Crystal & Symmetry & Case & Functional & Remark & Result & lab value \\
\hline
Sn$_{4}$Ge$_{4}$SSe$_{7}$ & Pm, no. 6 & - & LDA & - & calculated largest spacing between adjacent energy levels near the Fermi level 0.570 eV; calculated HOMO-LUMO energy gap ΔE$_{HL}$ 0.570 eV & - \\
CaMgSc$_{4}$O$_{8}$ & R3m, no. 160 & - & HSE06 & - & calculated largest spacing between adjacent energy levels near the Fermi level 5.674 eV; calculated HOMO-LUMO energy gap ΔE$_{HL}$ 5.674 eV & - \\
ZnN4H8Cl2 & C2/m & Se substituting for Cl, 1 in 6 & HSE06 & - & calculated largest spacing between adjacent energy levels near the Fermi level 3.373 eV; calculated HOMO-LUMO energy gap ΔE$_{HL}$ 1.380 eV; cell spin magnetic moment 1 μB; maximum local spin moment 0.607 μB & - \\
Mg$_{3}$Nb$_{6}$O$_{11}$ & P$\bar{3}$m1, no. 164 & Li at the Mg position (4-fold site), 1 in 9 & r2SCAN+D3(BJ)-ATM & - & calculated largest spacing between adjacent energy levels near the Fermi level 0.545 eV; calculated HOMO-LUMO energy gap ΔE$_{HL}$ 0.000 eV & - \\
Cs$_{6}$Fe$_{2}$O$_{5}$ & Cm, no. 8 & Rb at the Cs position (18-fold site), 1 in 12 & HISS & - & calculated largest spacing between adjacent energy levels near the Fermi level 3.334 eV; calculated HOMO-LUMO energy gap ΔE$_{HL}$ 3.334 eV; cell spin magnetic moment 0.000 μB; maximum local spin moment 3.397 μB & - \\
dibarium germanate (Ba$_{2}$GeO$_{4}$) & P2$_{1}$/m, no. 11 & neutral Ge vacancy, 28-atom cell & DD-r2SCANH & - & calculated largest spacing between adjacent energy levels near the Fermi level 5.626 eV; calculated HOMO-LUMO energy gap ΔE$_{HL}$ 5.626 eV & - \\
NaRhSe$_{2}$ & R$\bar{3}$m, no. 166 & neutral antisite Rh on the Se sublattice, 28-atom cell & HSE06 & doubtful & calculated largest spacing between adjacent energy levels near the Fermi level 1.547 eV & - \\
indium(III) nitride (InN) & - & As at the In position, 1 in 24 & HSE06 & - & calculated largest spacing between adjacent energy levels near the Fermi level 0.481 eV; calculated HOMO-LUMO energy gap ΔE$_{HL}$ 0.000 eV & undoped InN (P63mc): band gap 0.69 eV \\
KLaSiS$_{4}$ & P2$_{1}$, no. 4 & - & MS1 & - & calculated largest spacing between adjacent energy levels near the Fermi level 3.324 eV; calculated HOMO-LUMO energy gap ΔE$_{HL}$ 3.324 eV & - \\
Al2GeS & I-42d & As substituting for Ge, 1 in 8 & HSE06 & - & calculated largest spacing between adjacent energy levels near the Fermi level 1.695 eV; calculated HOMO-LUMO energy gap ΔE$_{HL}$ 0.000 eV & - \\
wurtzite zinc telluride & P6$_{3}$mc, no. 186 & Mg at the Zn position, 1 in 18 & PBEsol0 & - & calculated largest spacing between adjacent energy levels near the Fermi level 2.843 eV; calculated HOMO-LUMO energy gap ΔE$_{HL}$ 2.843 eV & ZnTe (P63mc): band gap 2.3 eV (nanostructure, micro-photoluminescence of single nanowires at room temperature) \\
In$_{7}$GaSe$_{5}$S$_{3}$ & P3m1, no. 156 & Sb at the S position (site 3 of 3), 1 in 12 & HSE06+D3(BJ) & - & calculated largest spacing between adjacent energy levels near the Fermi level 0.357 eV; calculated HOMO-LUMO energy gap ΔE$_{HL}$ 0.137 eV; cell spin magnetic moment 1 μB; maximum local spin moment 0.240 μB & - \\
Rb2AcLaSe4 & P2/m & Y substituting for La, 1 in 4 & HSE06 & - & calculated largest spacing between adjacent energy levels near the Fermi level 3.133 eV; calculated HOMO-LUMO energy gap ΔE$_{HL}$ 3.133 eV & - \\
Cd5ZnSe3Te3 & P3m1 & - & HSE06 & - & calculated largest spacing between adjacent energy levels near the Fermi level 1.115 eV; calculated HOMO-LUMO energy gap ΔE$_{HL}$ 1.115 eV & - \\
ZrSn$_{4}$S$_{10}$ & - & Cl at the S position (site 2 of 5) in a sheet, 1 in 20 & TM & - & calculated largest spacing between adjacent energy levels near the Fermi level 0.901 eV; calculated HOMO-LUMO energy gap ΔE$_{HL}$ 0.000 eV & - \\
La$_{3}$MnGaS$_{7}$ & P6$_{3}$, no. 173 & neutral O interstitial, 24-atom cell & HSEsol & not the ground state & calculated largest spacing between adjacent energy levels near the Fermi level 2.586 eV; calculated HOMO-LUMO energy gap ΔE$_{HL}$ 2.586 eV; cell spin magnetic moment 10 μB; maximum local spin moment 4.475 μB & - \\
Th2S3-type titanium sesquioxide & - & - & evGW0@r2SCAN & - & calculated largest spacing between adjacent energy levels near the Fermi level 0.651 eV; calculated HOMO-LUMO energy gap ΔE$_{HL}$ 0.651 eV & Ti2O3 (phase not stated): band gap 0.2 eV (semiconducting phase below 390 K) \\
titanium trisulphide (TiS$_{3}$) & P2$_{1}$/m, no. 11 & - & SCAN & - & calculated largest spacing between adjacent energy levels near the Fermi level 0.491 eV; calculated HOMO-LUMO energy gap ΔE$_{HL}$ 0.491 eV & optical gap 1.0 eV (rounded literature value) \\
silver bismuth tungstate (AgBiW$_{2}$O$_{8}$) & I$\bar{4}$, no. 82 & neutral O self-interstitial, 24-atom cell & LDA & - & calculated largest spacing between adjacent energy levels near the Fermi level 2.105 eV; calculated HOMO-LUMO energy gap ΔE$_{HL}$ 0.301 eV & - \\
ilmenite-type LN & - & Se at the Nb position, 1 in 8 & r²SCAN & - & calculated largest spacing between adjacent energy levels near the Fermi level 2.427 eV; calculated HOMO-LUMO energy gap ΔE$_{HL}$ 0.693 eV & undoped LiNbO3 (R3c): band gap 4.0 eV (approximate value) \\
lithium zinc orthogermanate (Li$_{2}$ZnGeO$_{4}$) & Pmn2$_{1}$, no. 31 & neutral antisite Ge on the Zn sublattice, 32-atom cell & DD-r2SCANH & - & calculated largest spacing between adjacent energy levels near the Fermi level 4.484 eV; calculated HOMO-LUMO energy gap ΔE$_{HL}$ 4.484 eV & - \\
strontium tetrafluoroberyllate (SrBeF$_{4}$) & P2$_{1}$/c, no. 14 & Mg at the Be position, 1 in 8 & HSE06 & - & calculated largest spacing between adjacent energy levels near the Fermi level 9.469 eV; calculated HOMO-LUMO energy gap ΔE$_{HL}$ 9.469 eV & - \\
R-Nb2O5 & C2/m & Se substituting for O (next to 3 Nb), 1 in 30 & PBEsol & - & calculated largest spacing between adjacent energy levels near the Fermi level 1.630 eV; calculated HOMO-LUMO energy gap ΔE$_{HL}$ 1.630 eV & undoped Nb2O5 (amorphous): band gap 3.4 eV \\
LiCd$_{2}$AlSe$_{4}$ & I$\bar{4}$, no. 82 & - & DD-r2SCANH & - & calculated largest spacing between adjacent energy levels near the Fermi level 3.225 eV; calculated HOMO-LUMO energy gap ΔE$_{HL}$ 3.225 eV & - \\
hexagonal GST147 & P$\bar{3}$m1, no. 164 & Sc at the Sb position (site 1 of 2), 1 in 12 & HSE06 & - & calculated largest spacing between adjacent energy levels near the Fermi level 0.751 eV; calculated HOMO-LUMO energy gap ΔE$_{HL}$ 0.751 eV & GeSb4Te7 (amorphous): optical gap 0.5 eV (film, optical transmission) \\
SrMg$_{2}$WN$_{4}$ & Pmn2$_{1}$, no. 31 & neutral N vacancy (3-fold site), 32-atom cell & r2SCAN0 & doubtful: a label or description may not fit the structure that was computed & calculated largest spacing between adjacent energy levels near the Fermi level 2.114 eV; calculated HOMO-LUMO energy gap ΔE$_{HL}$ 2.114 eV & - \\
Zn2HfO4 & C2/m & - & HSE06 & - & calculated largest spacing between adjacent energy levels near the Fermi level 4.548 eV; calculated HOMO-LUMO energy gap ΔE$_{HL}$ 4.548 eV & - \\
Ba$_{4}$As$_{2}$ClI & P2/m, no. 10 & neutral As self-interstitial, 32-atom cell & DD-r2SCANH & doubtful & calculated largest spacing between adjacent energy levels near the Fermi level 1.408 eV & - \\
CsIrS₂ & P6₃/mmc & - & r2SCANh & - & calculated largest spacing between adjacent energy levels near the Fermi level 2.193 eV; calculated HOMO-LUMO energy gap ΔE$_{HL}$ 2.193 eV & - \\
β-indium(II) selenide & - & - & HSE06+D3(BJ) & - & calculated largest spacing between adjacent energy levels near the Fermi level 1.225 eV; calculated HOMO-LUMO energy gap ΔE$_{HL}$ 1.225 eV & band gap 1.34 eV (single crystal, 17 K, optical absorption edge) \\
Mg$_{2}$Cd$_{2}$Se$_{3}$Te & Cm, no. 8 & Tl at the Cd position (next to 4 Se), 1 in 8 & DD-RSH-CAM & doubtful: a hybrid seldom loses a moment, so this one has probably kept a false state from its start & calculated largest spacing between adjacent energy levels near the Fermi level 1.490 eV; calculated HOMO-LUMO energy gap ΔE$_{HL}$ 0.000 eV; cell spin magnetic moment 0.000 μB; maximum local spin moment 0.000 μB & - \\
KMnCO$_{3}$F & P$\bar{6}$c2, no. 188 & - & PBEsol & not the ground state & calculated largest spacing between adjacent energy levels near the Fermi level 1.527 eV; calculated HOMO-LUMO energy gap ΔE$_{HL}$ 1.527 eV & - \\